Calculated properties

ScCu4Cd (space group F-43m), (110) biaxial strain, ε = +2.4% | r2SCAN+SOC | N(E) within ~0.2 eV of EF: 0.477 states/eV per atom | E_strained − E_unstrained: 11.71 meV per atom | mean in-plane normal stress in the tension-positive convention: 5.184 GPa
Au3Cu2In (space group P-6m2) | AM05 (remark: doubtful) | N(E) within ~0.2 eV of EF: 0.256 states/eV per atom
CdB (space group R-3m), on the lattice of MgB | r2SCAN+rVV10 | N(E) within ~0.2 eV of EF: 0.234 states/eV per atom | ⟨vF⟩: 10.02 10⁵ m/s | unscreened plasma energy averaged over polarisation directions: 8.258 eV | Drude plasma frequency for light polarized in the basal plane: 8.379 eV | ωp ∥ c: 8.011 eV | ρ0λ averaged over transport directions: 9.428 10⁻¹⁶ Ω m²
AuPbAs (space group P3m1) | DFT-PBEsol | N(E) within ~0.2 eV of EF: 0.198 states/eV per atom | shear modulus (VRH average): 19.56 GPa | aggregate Young's modulus Y (VRH): 53.57 GPa | elastic tensor component C11: 122.0 GPa | elastic tensor component C12: 87.94 GPa | elastic tensor component C13: 44.52 GPa
fcc Ir (space group Fm-3m), +1.6% biaxial strain in the (111) plane | vdW-DF2 | N(E) within ~0.2 eV of EF: 1.214 states/eV per atom | ⟨vF⟩: 6.350 10⁵ m/s | unscreened plasma energy averaged over polarisation directions: 9.388 eV | Drude plasma frequency for light polarized in the basal plane: 9.402 eV | ωp ∥ c: 9.358 eV | ρ0λ averaged over transport directions: 3.970 10⁻¹⁶ Ω m² [experiment: Ir (Fm-3m): product of resistivity and mean free path = 3.8 10⁻¹⁶ Ω m² (film, 295 K, by Fuchs' model, Fuchs-Sondheimer fit of resistivity against thickness)]
In3P2As (space group P-3m1), +1% uniaxial strain along [0001] | MS-B86bl | N(E) within ~0.2 eV of EF: 0.457 states/eV per atom
HfRh (space group Cmcm) | r2SCAN-L | N(E) within ~0.2 eV of EF: 0.592 states/eV per atom | ⟨vF⟩: 4.209 10⁵ m/s
TiMoGe4 (space group F222) | HISS | N(E) within ~0.2 eV of EF: 0.198 states/eV per atom
platinum (space group R-3m) | DFT-PBEsol | N(E) within ~0.2 eV of EF: 1.829 states/eV per atom | ⟨vF⟩: 3.490 10⁵ m/s | unscreened plasma energy averaged over polarisation directions: 7.391 eV | Drude plasma frequency for light polarized in the basal plane: 7.861 eV | ωp ∥ c: 6.348 eV | ρ0λ averaged over transport directions: 4.272 10⁻¹⁶ Ω m² [experiment: Pt (Fm-3m): plasma energy = 6.6 eV (300 K, infrared Drude fit), plasma energy = 5.1 eV; Pt (fcc, Fm-3m): plasma energy = 5.15 eV (optical)]
HfTaNbC3 (space group P3m1), (11-20) biaxial strain, ε = +2.4% | DFT-r2SCAN | N(E) within ~0.2 eV of EF: 0.281 states/eV per atom | unscreened plasma energy averaged over polarisation directions: 5.549 eV | ρ0λ averaged over transport directions: 11.94 10⁻¹⁶ Ω m² | E_strained − E_unstrained: 25.14 meV per atom | mean in-plane normal stress in the tension-positive convention: 14.17 GPa
SrCuO2 (space group Cmcm), at 2.5 GPa | DFT-HSE06 | N(E) within ~0.2 eV of EF: 0.128 states/eV per atom
Mn2AlGe (space group I4mm) | DFT-r2SCAN (remark: doubtful: the cells may be in different spin or electronic states, so their differences needn't come from the stated change) | N(E) within ~0.2 eV of EF: 0.588 states/eV per atom | ⟨vF⟩: 2.093 10⁵ m/s
Ru3Pd3Ge2Si (space group Amm2) | LAK | N(E) within ~0.2 eV of EF: 0.583 states/eV per atom
In2GaBBi2Sb2 (space group Pmm2) | DFT-r2SCAN | N(E) within ~0.2 eV of EF: 0.085 states/eV per atom
YTiGe (space group P4/nmm) | optB88-vdW | N(E) within ~0.2 eV of EF: 1.057 states/eV per atom
rhodium (space group I4/mmm) | SCAN | N(E) within ~0.2 eV of EF: 1.345 states/eV per atom | ⟨vF⟩: 5.798 10⁵ m/s
Ag2ZnTiS2Te2 (space group Fmm2) | vdW-DF-cx | N(E) within ~0.2 eV of EF: 0.122 states/eV per atom
YCoAl5 (space group P4/mmm) | DFT-r2SCAN | N(E) within ~0.2 eV of EF: 0.256 states/eV per atom
InAlAsSb (space group Pmmn) | HSEsol | N(E) within ~0.2 eV of EF: 0.307 states/eV per atom
TaNb2Mo5 (space group I4/mmm) | r2SCAN+SOC | N(E) within ~0.2 eV of EF: 0.478 states/eV per atom
LaYAgAl (space group P4mm), using the LaYAgZn cell parameters | DFT-PBEsol | N(E) within ~0.2 eV of EF: 0.799 states/eV per atom | ⟨vF⟩: 2.724 10⁵ m/s | unscreened plasma energy averaged over polarisation directions: 3.299 eV | Drude plasma frequency for light polarized in the basal plane: 3.420 eV | ωp ∥ c: 3.041 eV | ρ0λ averaged over transport directions: 17.72 10⁻¹⁶ Ω m²
beta-MoB2 (space group R-3m), at 10 GPa | DFT-PBEsol | N(E) within ~0.2 eV of EF: 0.298 states/eV per atom
Hf2Rh6C (space group Fm-3m) | SCAN | N(E) within ~0.2 eV of EF: 0.633 states/eV per atom
ZnTaN2 (space group I41/amd), using the MgTaN2 cell parameters | r2SCAN+SOC | N(E) within ~0.2 eV of EF: 0.213 states/eV per atom